Calculated properties

Crystal & Symmetry & System & lab value & Theory & Remark & Theoretical E$_g$ [eV] \\
\hline
ZrSeS & P2/m, monoclinic & - & ZrSeS (P-3m1): band gap = 1.46 eV (single crystal, n-type, approximate) & LDA (VWN) & - & 0.3 \\
VTiCN & R3m, rhombohedral & at 7.5 GPa & - & r²SCAN+SOC & - & 0.0 \\
Sr$_3$In$_2$O$_5$Se & P4/mmm, tetragonal & - & - & DFT-PBEsol & - & 0.8 \\
CaP2 & P21/m & - & - & MS0 & - & 0.0 \\
SrGa2 & P6/mmm & on the lattice of LaGa2 & - & OFR2 & - & 0.0 \\
B$_3$GaAlSb$_5$ & R3m, rhombohedral & - & - & DFT-r2SCAN & doubtful: the gap is so narrow that the bands may be crossed or inverted & 0.0 \\
body-centered tetragonal indium & - & +3% biaxial strain in the (100) plane & unstrained In (I4/mmm): band gap = 0 eV (a metal, no gap) & rev-vdW-DF2 & - & 0.0 \\
tetragonal yttrium niobate & - & - & YNbO4 (C2/c): optical gap = 4.4 eV (at an unstated temperature, from Tauc plots of transmittance, on a single crystal) & DFT-HSE06 & - & 5.6 \\
NaAg$_3$HfS$_4$ & P$\bar{4}$3m, cubic & - & - & MS2 & - & 1.6 \\
InGa$_2$P$_2$Bi & Cm, monoclinic & - & - & HISS & - & 0.6 \\
irarsite (IrAsS) & P2$_1$3, cubic & - & - & GLLB-SC & - & 2.6 \\
Ba$_2$ZrGeO$_6$ & P4/mmm, tetragonal & - & - & GW (G₀W₀@PBEsol) & - & 3.5 \\
skutterudite iridium triantimonide & - & -0.8% biaxial strain in the (111) plane & - & sX-LDA & doubtful: the gap is so narrow that the bands may be crossed or inverted & 0.0 \\
CsKTe & P42/mmc & - & - & DFT-PBEsol & - & 1.6 \\
Ta$_4$Nb$_4$MnFe & Cmmm, orthorhombic & +2.4% uniaxial strain along [010], other dimensions held & - & r²SCAN+SOC & - & 0.0 \\
LaHBrI & R3m & - & - & HSE06+D3 & - & 4.4 \\
Ta$_4$AlW$_5$ & P4/mmm, tetragonal & - & - & DFT (LDA) & - & 0.0 \\
MgZn5S3Se3 & P3m1 & on the lattice of CdZn5S3Se3 & - & DFT-r2SCAN & - & 2.0 \\
Ta$_4$CuAgAl$_6$ & C2/m, monoclinic & - & - & DFT (LDA) & - & 0.0 \\
ordered Mg$_{0.5}$Cd$_{0.25}$Zn$_{0.25}$Se & I$\bar{4}$2m, tetragonal & - & - & DD-r²SCANH & - & 3.3 \\
MoRuAg & I4mm, tetragonal & - & - & DFT-r2SCAN & - & 0.0 \\
CsAgLi$_2$Sn$_2$S$_4$ & Cm, monoclinic & on the lattice of CsKLi2Sn2S4 & - & PBE0 & - & 2.7 \\
cubic cadmium fluoride & - & - & band gap = 7.8 eV (an indirect gap, at an unstated temperature) & rev-vdW-DF2 & - & 2.9 \\
1T-SiTe2 & P-3m1 & -1% uniaxial strain along [11-20] & - & r²SCAN+D3(BJ) & - & 0.0 \\
MgCuAl & Imma, orthorhombic & at 5 GPa & - & DFT-HSE06 & - & 0.0 \\
full-Heusler MnRu$_2$Sb & - & - & - & HISS & - & 0.0 \\
Y3PtGa3Si2 & P-62m & - & - & SOGGA & - & 0.0 \\
HfCo2B2 & I4/mmm & - & - & PBEsol+DMFT & - & 0.0 \\
AgTaPt$_2$ & Pmm2, orthorhombic & - & - & DFT-HSE06 & - & 0.0 \\
Hf$_2$ZrNbN$_4$ & P$\bar{6}$m2, hexagonal & - & - & DFT-HSE06 & - & 0.0 \\
Cr3Bi2 & R-3m & - & - & DFT-PBEsol & - & 0.0 \\
Ga$_4$Al$_3$PAs$_6$ & R3m, rhombohedral & +1.5% uniaxial strain along [0001] & - & MVS & - & 2.0 \\